Simulation summary

| Crystal | Symmetry | Case | Functional | Remark | Result | measured |
|---|---|---|---|---|---|---|
| L10 iron platinum | - | - | r2SCAN-L | - | N(E) within ~0.2 eV of E_F 0.656 states/eV per atom; ⟨v_F⟩ 5.129 10⁵ m/s; spin polarization near the Fermi level -45.18 %; maximum site-projected spin moment 3.041 Bohr magnetons | ordered moment = 2.8 μB (for Fe, by neutron diffraction, on a bulk sample) |
| MgVBr6 | R-3 | - | DFT (r2SCAN) | - | N(E) within ~0.2 eV of E_F 0.521 states/eV per atom; spin polarization near the Fermi level 99.73 %; maximum site-projected spin moment 1.410 Bohr magnetons | - |
| SrMgPt₄Sn₂ | No. 166 | - | DFT (PBEsol) | - | N(E) within ~0.2 eV of E_F 0.350 states/eV per atom | - |
| TiNbSe₂Te₂ | No. 156 | - | rev-vdW-DF2 | - | N(E) within ~0.2 eV of E_F 0.615 states/eV per atom | - |
| TiSnPtSe₆ | No. 156 | +2% uniaxial deformation along [11̄00], cell otherwise fixed | rev-vdW-DF2 | - | N(E) within ~0.2 eV of E_F 0.268 states/eV per atom; strain energy 3.226 meV atom⁻¹; σ (uniaxial, tension positive) 2.275 GPa | - |
| NpAsS | P4/nmm | - | DFT (PBEsol) | - | N(E) within ~0.2 eV of E_F 1.743 states/eV per atom; spin polarization near the Fermi level 86.79 %; maximum site-projected spin moment 3.525 Bohr magnetons | - |
| Co₇Sn | No. 225 | - | OFR2 | - | N(E) within ~0.2 eV of E_F 1.001 states/eV per atom; spin polarization near the Fermi level -65.13 %; maximum site-projected spin moment 1.783 Bohr magnetons | - |
| TaTiVMo₅ | No. 107 | - | DFT (PBEsol) | - | N(E) within ~0.2 eV of E_F 0.659 states/eV per atom | - |
| PtV₂S₆ | No. 12 | ε_[010] = +1%, uniaxial | r2SCAN+D3(BJ) | - | N(E) within ~0.2 eV of E_F 0.175 states/eV per atom; strain energy 0.931 meV atom⁻¹; σ (uniaxial, tension positive) 1.644 GPa | - |
| MnTe | F-43m | -1.5% biaxial strain in the (111) plane | DFT (PBEsol) | - | N(E) within ~0.2 eV of E_F 0.637 states/eV per atom; ⟨v_F⟩ 2.145 10⁵ m/s; spin polarization near the Fermi level -54.94 %; maximum site-projected spin moment 4.235 Bohr magnetons; MCA energy density (+ easy axis, − easy plane) 0.323 MJ/m³; orbital magnetic moment of the most magnetic element 0.033 Bohr magnetons | unstrained MnTe (NiAs type, P63/mmc): ordered moment = 5 μB (for Mn) |
| Zr2CuAsP | P3m1 | at 2.5 GPa | r2SCAN+SOC | - | N(E) within ~0.2 eV of E_F 0.462 states/eV per atom | - |
| Zr3MoRu2Si3 | Amm2 | - | DFT (r2SCAN) | doubtful: the average over energy may be far from the value at the Fermi level itself, and can even change the other way | N(E) within ~0.2 eV of E_F 0.323 states/eV per atom | - |
| Lu4CGa2 | I4/mmm | - | mBEEF | - | N(E) within ~0.2 eV of E_F 0.334 states/eV per atom | - |
| Sc₃GaO | No. 15 | - | HISS | - | N(E) within ~0.2 eV of E_F 0.295 states/eV per atom; E − E(Pm3̄m) 6.18 meV atom⁻¹ | - |
| titanium diselenide | No. 186 | -3% (0001) biaxial strain | DFT (LDA) | - | N(E) within ~0.2 eV of E_F 0.366 states/eV per atom; strain energy 17.56 meV atom⁻¹; avg. in-plane stress (+ = tension) -4.500 GPa | - |
| Mn2S3 | R-3c | - | optB86b-vdW | - | N(E) within ~0.2 eV of E_F 0.573 states/eV per atom; maximum site-projected spin moment 2.089 Bohr magnetons | - |
| MgScIr₄ | No. 216 | ε_[111] = -0.5%, uniaxial | OFR2 | - | N(E) within ~0.2 eV of E_F 0.871 states/eV per atom | - |
| FeCo4AgGa2 | P4/mmm | on the lattice of FeRh4AgGa2 | DFT (PBEsol) | - | N(E) within ~0.2 eV of E_F 1.054 states/eV per atom; spin polarization near the Fermi level -52.62 %; maximum site-projected spin moment 2.772 Bohr magnetons; magnetocrystalline anisotropy energy (MAE, easy axis positive) 0.031 meV atom⁻¹; MCA energy density (+ easy axis, − easy plane) 0.365 MJ/m³; orbital magnetic moment of the most magnetic element 0.061 Bohr magnetons | - |
| hexagonal Sb₂Te | - | ε_[112̄0] = -3%, uniaxial | DFT (r2SCAN) | - | N(E) within ~0.2 eV of E_F 0.080 states/eV per atom | - |
| Pd3Ag2Bi | Cmmm | on the lattice of Pd3Ag2Sn | revTPSS | - | N(E) within ~0.2 eV of E_F 0.450 states/eV per atom | - |
| WRu₈ | No. 139 | - | rev-vdW-DF2 | - | N(E) within ~0.2 eV of E_F 1.091 states/eV per atom | - |
| Ta₂Pd₃Au₄ | No. 12 | - | r2SCAN-L | - | N(E) within ~0.2 eV of E_F 0.416 states/eV per atom | - |
| Ag₅Si | No. 38 | - | DFT (LDA) | - | N(E) within ~0.2 eV of E_F 0.316 states/eV per atom | - |
| ordered Sr₀.₂₅Ca₀.₇₅Ag | No. 156 | - | BLYP | - | N(E) within ~0.2 eV of E_F 0.610 states/eV per atom | - |